Calculated properties

compound, space group, case, functional, remark, result, experiment
InAu₃O₂, R-3m, -, SevenNet-0 (machine-learned potential), doubtful: it relaxed to a cell whose proportions differ from the given one's by over 8%, ΔE_f -0.16 eV atom⁻¹, -
bcc Ag, -, -, WC, doubtful: it includes the strain energy of another functional's geometry, structural energy difference ΔE relative to the hcp phase 25.45 meV per atom, -
ordered W₀.₅Mo₀.₅S₁.₅Te₀.₅, P3m1, (0001) in-plane biaxial strain of -0.8%, MACE-MPA-0+D3(BJ) (machine-learned potential), -, atomic volume 18.8 Å³ per atom, -
Ge₃Si₅C₅Sn₃, P3m1, -, rev-vdW-DF2, -, calculated energy gap 0.00 eV, -
Sr₂TiSnO₆, P4/mmm, -, hybrid DFT (HSE06), -, calculated minimum direct band gap 3.676 eV, -
K₂Fe₂Nb₄O₁₃, C2/m, -, PBE+U, -, largest atomic spin magnetic moment 3.740 Bohr magnetons, -
Al₃As₂Sb, I-4m2, -, AM05, -, ΔE_f -0.26 eV atom⁻¹, -
Y₆V₆P₁₇, Fmm2, -, DFT (PBE), -, "calculated E_g sampled on the k-grid (possibly larger than the full-zone gap, set to 0 when less than 0.1 eV) 0.00 eV", -
Sn, Pm-3m, -, PET-OMat-S (machine-learned potential), -, Hill shear modulus 15.31 GPa; VRH Young's modulus 41.42 GPa; maximum zone-centre phonon frequency ω_max of the modelled cell 110.2 cm⁻¹, "Sn (β (tetragonal), I41/amd): shear modulus = 20.6 GPa; Sn (β, I41/amd): Young's modulus = 50 GPa"
BaPbO₂S, P4/mmm, external pressure of 10 GPa, WC, -, D(E_F) 0.251 states/eV per atom, -
Cs2K3NaO2Te, P-4m2, -, MACE-MPA-0 (machine-learned potential), without LO-TO splitting, ω_max(Γ) 434 cm⁻¹, -
α-KBH₄, F-43m, +1% strain applied along the [110] axis, DFT (PBE), without LO-TO splitting, ω_max(Γ) 2345 cm⁻¹, "unstrained KBH4 (Fm-3m): highest zone-centre phonon = 2312 cm⁻¹ (powder, 295 K, Raman)"
TaNbN, Cm, (001) in-plane biaxial strain of +1.6%, LAK, -, electronic density of states near the Fermi level (within about 0.2 eV) 0.339 states/eV per atom, -
CaHfPd₇Hg₃, Pm, -, MACE-MPA-0 (machine-learned potential), -, softest optical mode frequency at q = 0 (negative if unstable) 24.64 cm⁻¹, -
ZrPtS4, P2/m, +1.2% uniaxial strain along [010], PBE+D3(BJ), -, atomic volume 19.8 Å³ per atom, -
ordered Mg₀.₅Zn₀.₅Se, R3m, -, GLLB-SC, -, m_e* 0.16 mₑ, -